[DFT-PBEsol] Mg-Pt-Ga compound MgPtGa3 (space group I4mm): bulk modulus K = 86 GPa
[DFT-PBEsol] Heusler Co2MnSb (space group Fm-3m): total magnetic moment per atom = 1.47 Bohr magnetons per atom
[DFT (r2SCAN)] Ag-Au compound Ag3Au5 (space group Amm2) (remark: without LO-TO splitting): highest optical phonon frequency at Γ = 160 1/cm
[DFT (r2SCAN)] FrK3Br4 (francium potassium bromide) (space group Cmmm): enthalpy of formation = -2.04 eV per atom
[DFT-PBEsol] CsPt2Se3 (cesium platinum selenide) (space group R-3m): calculated minimum direct band gap = 1.010 eV
[optPBE-vdW] Ni-Pt-Al compound NiPtAl2 (space group P4/mmm), constrained to the RuPtAl2 lattice: softest optical mode frequency at q = 0 (negative if unstable) = 80.98 1/cm
[PET-MAD-S 1.6+D3(BJ) (machine-learned potential)] ordered P2Se0.5S0.5 (space group P-1): enthalpy of formation = -0.05 eV per atom
[hybrid DFT (HSE06)] BaMn2Sb2 (barium manganese antimonide) (space group I4/mmm) (remark: not the ground state; doubtful: it relaxed to a cell whose proportions differ from the given one's by over 8%): calculated band gap = 0.00 eV; vs experiment: band gap = 0.41 eV (tetragonal ThCr2Si2-type, four-probe electrical resistivity)
[DFT (r2SCAN)] SrCaRh2Zn (space group Imm2): average volume per atom = 21.2 A^3/atom
[DFT-PBEsol] In-Ru-Ir-Sn compound InRuIrSn (space group Imm2): average volume per atom = 16.5 A^3/atom
[SevenNet-0 (machine-learned potential)] NbRh3In2 (space group P4/mmm) (remark: doubtful: it relaxed to a cell whose proportions differ from the given one's by over 8%; without LO-TO splitting): highest optical phonon frequency at Γ = 177 1/cm
[r2SCAN+rVV10] CaZnO2 (calcium zinc oxide) (space group P-4m2): CBM effective mass = 0.29 m_e
[r2SCAN+D3(BJ)] cesium tellurate (space group I4/mmm): hole conductivity effective mass (directional harmonic mean) = 1.705 m_e
[DFT-PBEsol] kesterite-type Ag2ZnGeSe4 (remark: without LO-TO splitting): highest optical phonon frequency at Γ = 254 1/cm
[DFT (r2SCAN)] ordered Hg0.5Zn0.5S0.75Se0.25 (space group P3m1) (remark: doubtful: the gap is so narrow that the bands may be inverted): hole conductivity effective mass (directional harmonic mean) = 0.151 m_e
[r2SCAN+SOC] Fe-Co-Pt-Ni compound Fe2Co2PtNi (space group P4/mmm): total magnetic moment per atom = 1.82 Bohr magnetons per atom
[HISS] Heusler NbRu2Al: average volume per atom = 14.2 A^3/atom; vs experiment: volume = 14.43 Å³/atom (diffraction)
[DFT (r2SCAN)] PbS (space group P21/m), at 6 GPa (remark: doubtful): static relative permittivity = 28.6; vs experiment: PbS (phase not stated) at ambient pressure: static permittivity = 175 (298 K, from measured phonon frequencies via Lyddane-Sachs-Teller relation)
[DFT (LDA)] Mg-Y-Ga compound MgY4Ga3 (space group P4/mmm): DOS within ~0.2 eV of EF = 0.594 states/eV per atom
[MEAM (force field)] rock-salt TiC (space group Fm-3m), +0.75% uniaxial strain along [001] (remark: without LO-TO splitting): highest optical phonon frequency at Γ = 702 1/cm
[DFT (r2SCAN)] anti-CdI2-type tantalum hemicarbide, [11-20], [1-100] shear strain component = +3.6% (remark: doubtful): mean carrier speed at the Fermi energy = 4.496 10⁵ m/s
[hybrid DFT (HSE06)] Nb-Cr compound Nb5Cr (space group Cmmm) (remark: without LO-TO splitting): highest optical phonon frequency at Γ = 259 1/cm
[DFT-PBEsol] Ti-Nb-V-Fe compound Ti2NbV2Fe (space group C2/m) (remark: without LO-TO splitting): highest optical phonon frequency at Γ = 387 1/cm
[DFT (LDA)] GaAl2P3 (gallium aluminum phosphide) (space group P3m1), under 1 GPa pressure: average volume per atom = 19.9 A^3/atom